In2Sb2S3Te3 [Cm] by PBEsol → density 5.769 g/cm^3, average nearest-neighbor distance ⟨dNN⟩ 2.677 Å, a-axis lattice constant 19.04 Å, cell parameter along the b axis 4.111 Å, lattice constant c 7.023 Å, angle between the a and c axes of the conventional cell 94.46 deg
magnesium tin nitride (MgSnN2) [P3m1, no. 156] by PBEsol → single-crystal elastic constant C44 47.98 GPa, Hill-averaged Poisson ratio 0.298, polycrystalline longitudinal sound velocity 6.267 km/s, transverse elastic wave velocity in the polycrystal 3.363 km/s, θD from elastic constants 463.9 K
fcc platinum by LAK → bulk modulus K 209 GPa; vs lab value: bulk modulus = 276 GPa (fcc)
Mg4VN4 [P-43m] by WC → DOS near EF (about ±0.2 eV) 0.327 states/eV per atom, near-EF spin polarization 99.55 %, highest spin moment of any atom 0.952 μB
Cd5S2SeTe2 [R3m, no. 160], uniaxial strain ∥ [0001]: -2.25%, transverse dimensions constant by PET-MAD-S 1.6 (machine-learned potential) → lowest optical-branch frequency at the BZ center (negative for an imaginary mode) 17.47 cm-1
Sn3SiS8 [Pmmm, no. 47] by SevenNet-0 (machine-learned potential) (remark: doubtful: it relaxed to a cell whose proportions differ from the given one's by over 8%) → mean atomic volume 24.1 Å^3/atom
CdLi2Sb [Fm-3m, no. 225] by PBEsol → a-axis lattice constant 6.699 Å, density 5.480 g/cm^3, average nearest-neighbor distance ⟨dNN⟩ 2.901 Å
yttrium tantalate (YTaO4) [I-4m2, no. 119] by LDA (remark: without LO-TO splitting) → ω_max(Γ) 722 cm-1; vs lab value: YTaO4 (C2/c): highest zone-centre phonon = 825 cm⁻¹ (powder, Raman at room temperature)
TaVO4 [Cmc2_1, no. 36] by r²SCAN (remark: not the ground state) → calculated VBM–CBM gap 1.21 eV
ZrNbPb2O6 [P4/mmm, no. 123], (001) biaxial strain, ε∥ = -4.5%, ε⊥ = 0 by PBE → average nearest-neighbor distance ⟨dNN⟩ 2.149 Å, minimum first-shell coordination distance d_min of O 1.975 Å, longest O bond length in the first coordination shell 2.114 Å
sodium hydrogen selenate (NaHSeO4) [P2_1/c, no. 14] by MACE-MPA-0+D3(BJ) (machine-learned potential) → mean atomic volume 13.3 Å^3/atom; vs lab value: volume = 13.01 Å³/atom (diffraction)
europium iron arsenide (EuFe2As2) [I4/mmm, no. 139] by PBEsol → mean atomic volume 16.0 Å^3/atom; vs lab value: volume = 18.50 Å³/atom (diffraction)
silicon dioxide (SiO2) [Pna2_1, no. 33], uniaxial strain ε = -1.5% along [001] by Tersoff (force field) → mean atomic volume 15.7 Å^3/atom; vs lab value: unstrained SiO2 (P3121): volume = 12.58 Å³/atom (diffraction)
RhPtNi3Al10 [Pm] by PBEsol → average distance from the Ni site to its 10 nearest neighbors 2.510 Å
A15 GaNb3 by PW91 → DOS near EF (about ±0.2 eV) 1.478 states/eV per atom
yttrium orthoferrite (YFeO3) [P6_3/mmc, no. 194], (0001) biaxial strain, ε∥ = +4.5%, ε⊥ = 0 by LDA (remark: not the ground state) → net magnetization 0.72 μB/atom